Computed values

PET-MAD-S 1.6+D3(BJ) (machine-learned potential) gives In5Ga3Se7S (space group P3m1) (remark: without LO-TO splitting) a highest Γ-point phonon frequency of 303 cm^-1.
HSE06 hybrid DFT gives RhCu2Al3 (space group P-3m1) a formation energy of -0.62 eV atom⁻¹.
DFT (PBEsol) predicts that Ir3Fe3Pt (space group Cmcm) has a V/N of 13.0 Å³/atom.
DFT (PBEsol) gives Ta2Cr2AlC3 (space group P63/mmc) a magnetic moment per atom of 0.16 Bohr magnetons per atom.
PET-MAD-S 1.6 (machine-learned potential) gives TaRuCu3Pt (space group Cm) (Cm order with 42% unlike pairs) a formation energy of -0.09 eV atom⁻¹.
HSE06 hybrid DFT predicts that LiKPb2Cl6 (space group R3) (at the lattice parameters of LiAgPb2Cl6) has a strong-absorption onset (α = 10 μm⁻¹) of 4.722 eV, an optical reflectivity at a wavelength of 589 nm of 12.16 %, a real part of the complex refractive index at 589 nm of 2.071, an Im(ñ) at 589 nm of 0.000, a real part of the complex refractive index at 193 nm of 2.507 and an Im(ñ) at 193 nm of 1.445.
DFT (PBEsol) predicts that RuSiO4 (space group Cmmm) has a V/N of 9.1 Å³/atom.
SevenNet-l3i5 (machine-learned potential) predicts that CuZnTe2 (space group P3m1) has a formation energy of -0.22 eV atom⁻¹.
DFT (PBEsol) predicts that PbO2 (space group Pnma) (+1% uniaxial strain along [010]) has a V/N of 13.4 Å³/atom. Experiment gives unstrained PbO2 (P42/mnm) a volume of 13.88 Å³/atom (diffraction).
SevenNet-l3i5 (machine-learned potential) gives CaPb2Se3 (space group I4/mmm) a formation energy of -1.04 eV atom⁻¹.
PET-OMat-S (machine-learned potential) gives Pt2Ga (space group P63/mmc) a shear modulus (VRH average) of 29.23 GPa, a modulus of elasticity (Hill average) of 83.52 GPa, an elastic tensor component C11 of 258.7 GPa, an elastic tensor component C12 of 231.2 GPa, an elastic tensor component C13 of 130.9 GPa and an elastic tensor component C33 of 269.2 GPa.
DFT (PBEsol) predicts that beta-CrPO4 (ferromagnetic (110) planes stacked antiferromagnetically) has a magnetic moment per atom of 0.00 Bohr magnetons per atom.
evGW0@r2SCAN predicts that C2H2N2O (space group Pnma) (at 2 GPa) has a theoretical E_g^dir of 7.437 eV.
MS-PBEl predicts that RhPbS (space group P21/c) (remark: doubtful: it includes the strain energy of another functional's geometry) has a formation energy of -0.31 eV atom⁻¹.
r2SCAN+D3(BJ) predicts that TaPt2S3Se3 (space group P3m1) has a length of lattice vector a of 3.565 Å, a unit-cell edge length c of 16.82 Å, a theoretical density of 8.114 g cm⁻³ and a mean NN distance of 2.462 Å.
GW (G0W0 from HSE06) predicts that ZrPtS4 (space group P2/m) has a theoretical electronic band gap of 1.81 eV.
HLE17 gives FeCuSb2O6 (space group R3) (at the lattice parameters of FeCuBi2O6) a magnetic moment per atom of 0.50 Bohr magnetons per atom.
DFT (PBEsol) gives CsZnCoH6 (space group P312) an elastic tensor component C33 of 68.23 GPa, an elastic tensor component C44 of 7.69 GPa, a Poisson's ratio ν_H in the Hill approximation of 0.320, a polycrystalline longitudinal sound velocity of 3.840 km s⁻¹, a polycrystalline shear wave velocity of 1.977 km s⁻¹ and a Debye temperature derived from elastic moduli of 289.6 K.
r2SCAN+D3(BJ) gives Na2La2SbCl5 (space group I4/mmm) a formation energy of -2.02 eV atom⁻¹.
GFN1-xTB (tight binding) gives brookite (TiO2) (ε_[100] = -0.75%, uniaxial) (remark: doubtful) an electron band mass of 2.80 mₑ. In experiments on unstrained TiO2 (anatase, I41/amd), the electron mass is 1 m_e (smallest effective mass, slightly oxygen-deficient).
HSEsol predicts that BiTaO4 (space group P2/c) (remark: doubtful) has an electron band mass of 1.25 mₑ.
DFT (PBEsol) predicts that La3NbO7 (space group Cmcm) (shear strain of +1.2% between the [001] and [100] directions) has a strain energy of 0.607 meV atom⁻¹ and a τ of 1.099 GPa.
DFT (PBEsol) predicts that Sc3CoZn2 (space group P4/mmm) (remark: doubtful) has a DOS within ~0.2 eV of E_F of 0.721 states/eV per atom and a highest spin magnetic moment among all atomic sites of 0.634 μ_B.
SCAN+rVV10 gives Hf4ZrS9Te (space group P3m1) a theoretical electronic band gap of 0.00 eV.